## L21 YPd2Sn(111) surface
DFT (PBEsol) results
surface energy: 1.4 J/m2

## KLaO2 in R-3m
DFT (r2SCAN) results
volume: 19 Å³/atom
measured: volume = 18.49 Å³/atom (diffraction)